PrYbSe3 (Cmcm): calculated and measured properties

Volume. Calculations give 26.39 Å³/atom with r2SCAN+rVV10. Measurements give 25.86 Å³/atom (diffraction).